DFT results

compound  symmetry  method  bulk elastic modulus [GPa]  experimental value
trigonal NiPdGe  P3m1, #156  MACE-MPA-0 (machine-learned potential)  126  -
γ-Si3N4  Fd-3m  GGA-PBE  292  bulk modulus = 290 GPa (cubic spinel (gamma), powder)